| Compound | Symmetry | Case | Method | Result | observed |
|---|---|---|---|---|---|
| Tl3BiBr6 | P42/m | - | r²SCAN+rVV10 | magnetic moment 0.00 μB/atom | - |
| Na3AuSe2 | R-3c | - | r²SCAN+rVV10 | static dielectric constant 7.6 | - |
| Cs3HoS3 | C2/m | - | r²SCAN+rVV10 | formation energy -1.73 eV/atom | - |
| PbPtO3 | Cmcm | temperature: 300 | r²SCAN | share of the heat-carrying phonons' scattering that is by four-phonon collisions at 300 K by the Boltzmann equation in r2SCAN 6 %; free path beyond which half of the heat is carried at 300 K by the Boltzmann equation in r2SCAN 32.8 nm | - |
| SiTe | Cmc2_1 | - | r²SCAN+rVV10 | calculated Kane energy of the transition across the least direct gap 0.31 eV | - |
| RbLiBe2F6 | P1 | - | r²SCAN+rVV10 | density 2.92 g/cm³; cohesive energy 4.93 eV/atom | - |
| NbMoSeS2 | P-1 | - | r²SCAN | width of the hyperbolic range of photon energy 0.00 eV; chroma C* 0.00; lightness L* 69; redness a* 0.00; yellowness b* 0.00; least plasma energy over polarisations 0.58 eV | - |
| LaAuCdP2 | P3m1 | - | r²SCAN | density 7.46 g/cm³; energy above competing phases 15 meV/atom; cohesive energy 3.89 eV/atom | - |
| Li4MnOF4 | I4/mmm | - | derived from harmonic phonons (r²SCAN+U, with PBEsol+U's Born charges) | harmonic heat capacity per volume at 298 K by r2SCAN+U 3.83 MJ/(m³·K) | - |
| CdGa2O4 | Cmcm | - | r²SCAN | volume 10.3 Å³/atom | - |
| La3Cu4P4O2 | I4/mmm | - | r²SCAN+rVV10 | spin polarisation of the current, negative for the minority spin 0.0 %; root-mean-square Fermi velocity 4.11 10⁵ m/s; lowest plasma frequency of any direction 1.03 eV; resistivity times mean free path 32.9 10⁻¹⁶ Ω m²; resistivity times mean free path, along the best axis 24.1 10⁻¹⁶ Ω m²; resistivity times mean free path, along the worst axis 123.9 10⁻¹⁶ Ω m² | - |
| LiBO2 | C2 | - | r²SCAN+rVV10 | formation energy -2.53 eV/atom | LiBO2 (P21/c): formation enthalpy = -1032.2 kJ/mol (298.15 K) |
| β-PbO | Pbcm | - | DD-r²SCANH with spin-orbit coupling | excess of the least direct gap over the band gap by DD-r2SCANH 0.22 eV | - |
| Pt2AlTaO8 | Imm2 | - | r²SCAN | volume 10.6 Å³/atom | - |
| LiSi2P5 | C2/m | - | r²SCAN+rVV10 | formation energy -0.27 eV/atom | - |
| CsTaB2O6 | Cm | - | r²SCANh | volume 14.6 Å³/atom | CsTaB2O6 (Pmn21): volume = 14.41 Å³/atom (diffraction) |